{"compound": "Mg2CuGaSe4", "space_group": "I-4", "system": "under 2 GPa", "method": "MACE-MPA-0+D3(BJ) (machine-learned potential)", "average volume per atom [Å³/atom]": 23.0}
{"compound": "Ba6Bi3N2", "space_group": "I4/mmm", "system": "uniaxially strained by -2% along [110]", "method": "PET-MAD-S 1.6 (machine-learned potential)", "average volume per atom [Å³/atom]": 37.1}
{"compound": "Lu2SnO", "space_group": "P4/nmm", "system": "uniaxially strained by +1.5% along [110]", "method": "SevenNet-l3i5 (machine-learned potential)", "average volume per atom [Å³/atom]": 20.5}
{"compound": "VFeCoGa", "space_group": "F-43m", "method": "PBEsol", "average volume per atom [Å³/atom]": 11.4}
{"compound": "SrGeS2O8", "space_group": "R-3m", "method": "HSE06", "average volume per atom [Å³/atom]": 12.5}
{"compound": "hexagonal CrSi2", "method": "r2SCAN", "average volume per atom [Å³/atom]": 11.6, "expt.": "volume = 12.02 Å³/atom (diffraction)"}
{"compound": "AlB2-type ZrB2", "system": "uniaxially strained by -2% along [1-100]", "method": "PET-OMat-S (machine-learned potential)", "average volume per atom [Å³/atom]": 10.2, "expt.": "unstrained ZrB2 (P6/mmm): volume = 10.18 Å³/atom (diffraction)"}
{"compound": "Ti2VPtN", "space_group": "P4/mmm", "system": "biaxially strained by -1.5% in the (110) plane", "method": "PBEsol", "average volume per atom [Å³/atom]": 12.6}
{"compound": "TiMo5Ge2", "space_group": "P-4m2", "system": "at 8 GPa", "method": "r2SCAN", "average volume per atom [Å³/atom]": 14.6}
{"compound": "Hf3Zr3Ta2N2", "space_group": "Fmmm", "method": "PET-OMAD-S (machine-learned potential)", "average volume per atom [Å³/atom]": 17.4}
{"compound": "Rb2NaP", "space_group": "P63/mmc", "method": "vdW-DF3-opt2", "average volume per atom [Å³/atom]": 33.2}
{"compound": "Li2MnCl4", "space_group": "I-42m", "system": "+0.8% biaxial strain in the (001) plane", "method": "PBEsol", "average volume per atom [Å³/atom]": 23.5}
{"compound": "WMoAs2Br2", "space_group": "P3m1", "system": "biaxially strained by -2% in the (0001) plane", "method": "rev-vdW-DF2", "average volume per atom [Å³/atom]": 19.8}
{"compound": "Ge4Si7C", "space_group": "P3m1", "system": "biaxially strained by -0.75% in the (0001) plane", "method": "r2SCAN", "average volume per atom [Å³/atom]": 19.1}
{"compound": "PdAl2", "space_group": "Fm-3m", "method": "EAM (force field)", "average volume per atom [Å³/atom]": 18.5}
{"compound": "NbNi4Co", "space_group": "F-43m", "method": "GAM", "average volume per atom [Å³/atom]": 12.1}
{"compound": "Hf6Al2O", "space_group": "P-3m1", "method": "MACE-MPA-0 (machine-learned potential)", "average volume per atom [Å³/atom]": 18.3}
{"compound": "Ti7Bi", "space_group": "I4/mmm", "method": "r2SCAN", "average volume per atom [Å³/atom]": 18.2}
{"compound": "Co7Ag", "space_group": "Fm-3m", "method": "r2SCAN+rVV10", "average volume per atom [Å³/atom]": 11.5}
{"compound": "CsCdCoH6", "space_group": "P312", "system": "at 12 GPa", "method": "AM05", "average volume per atom [Å³/atom]": 10.7}
{"compound": "FeCoGa", "space_group": "P63/mmc", "method": "PBEsol", "average volume per atom [Å³/atom]": 11.6}
{"compound": "Rb2TeSeS4", "space_group": "P1", "method": "r2SCAN+D3(BJ)-ATM", "average volume per atom [Å³/atom]": 30.7}
{"compound": "HfMnCoPt", "space_group": "Pmmm", "system": "biaxially strained by +1% in the (001) plane", "method": "MACE-MPA-0 (machine-learned potential)", "average volume per atom [Å³/atom]": 14.9}
{"compound": "B2Al5As4Bi3", "space_group": "R3m", "method": "PET-OMat-S (machine-learned potential)", "average volume per atom [Å³/atom]": 24.4}